DFT results

PtCu5(10-10) slab (space group P-3m1, no. 164), 6.8 Å thin film by PBEsol → surface energy 1.85 J/m2
zinc-blende AlAs by PW91 → volume 23.5 Å³/atom [observed: volume = 22.67 Å³/atom (diffraction)]
rock-salt ZrC(001) slab, 9.4 Å thin film by RPBE → work function 3.74 eV [observed: ZrC (Fm-3m): work function = 3.8 eV]
ordered AlP0.5As0.5(11-20) slab (space group R3m, no. 160), 13.8 Å thin film by PBEsol+D3(BJ) (remark: doubtful: it includes the strain energy of another functional's geometry) → surface energy 1.15 J/m2
Ga2Al2GeO8 (space group Cm), neutral Ga vacancy (4-fold site), 26-atom cell by PBE+D3 → net spin moment of the cell 3 μB, largest spin moment on one atom 0.420 μB
CoNiSi2 (space group P21, no. 4) by PBE → density of states within about 0.4 eV of the Fermi level 0.377 states/eV per atom
CsAlO2 (space group Fd-3m, no. 227), O-site N, on 1 of 16 sublattice sites by r²SCAN → net spin moment of the cell 1 μB, largest spin moment on one atom 0.546 μB
NiSi(010) slab (space group Pmmn, no. 59), 16.3 Å thin film by PBEsol → calculated band gap 0.00 eV [observed: bulk NiSi (Pnma): band gap = 0 eV (a metal, no gap)]
FeCo2Pd (space group P4mm, no. 99) by PET-OMat-S (machine-learned potential) → lowest optical phonon at the zone centre (negative if imaginary) 108.0 cm⁻¹
ordered W0.5Mo0.5Te2 (space group P-6m2, no. 187), Te-site Sb (next to 3 W), biaxial ε_∥ = +1% on (0001), doping level 1/16 by rev-vdW-DF2 → lattice constant a 3.571 Å, lattice constant c 13.75 Å, mean distance from the doped site to its 3 nearest neighbours 2.771 Å, change in volume per atom -1.770 %
CdHgAsI (space group R3m, no. 160) by LDA (remark: without LO-TO splitting) → highest zone-center phonon 210 cm-1
scheelite SrWO4(001) slab, 8.9 Å thin film by PBEsol → mean distance to the nearest neighbour 1.907 Å, distance between the film's outermost nuclei 7.736 Å, shortest distance between two atoms 1.762 Å
ZrSnS2Se2 (space group P2/m, no. 10), 2D slab, number of layers: 2 by PBE+D3(BJ) → cleavage energy 0.39 J/m2
CaCuP (space group P63/mmc, no. 194) by optB88-vdW → calculated band gap 0.00 eV [observed: CaCuP (hexagonal, planar Cu-P sheets, P63/mmc): band gap = 0.9 eV (film, optical transmission and reflection)]
InGaO3 (space group Cm, no. 8) by MACE-MPA-0+D3(BJ) (machine-learned potential) → formation energy -1.86 eV/atom
Ti5VN6 (space group C2/m, no. 12) by PET-OMat-S (machine-learned potential) → bulk modulus 272 GPa
marcasite-type RuSb2 (space group Pnnm, no. 58), neutral vacancy on the Ru sublattice, periodic cell with 24 atoms by r²SCAN → calculated gap between filled and empty levels 0.000 eV
Se2S (space group C2) by LDA → electron effective mass 0.13 m_e
KCu4Se3 (space group P4/mmm, no. 123), neutral vacancy on the Cu sublattice, 32-atom supercell, referenced to the pure elements by r²SCAN → formation energy 0.27 eV
TiBiScRuO6 (space group R3) by PBE → electron effective mass 3.14 m_e
ordered CdS0.5Se0.5(110) slab (space group P4/mmm, no. 123), 5.5 Å thin film by r²SCAN → surface energy 0.30 J/m2
MoSSe (space group P3m1, no. 156), neutral vacancy on the S sublattice (site 4 of 4), periodic cell with 36 atoms by PBE+D3(BJ) → mean outward shift of the defect site's first shell of neighbours 0.006 Å, largest shift of a host atom 0.087 Å
SnPtTe4 (space group P2/m, no. 10), neutral Pt on the Sn site, periodic cell with 24 atoms by rev-vdW-DF2 → density of states within about 0.4 eV of the Fermi level 0.411 states/eV per atom
LiMg2Ag (space group Fm-3m), (110) surface, 7.1 Å film by PBEsol → calculated band gap 0.00 eV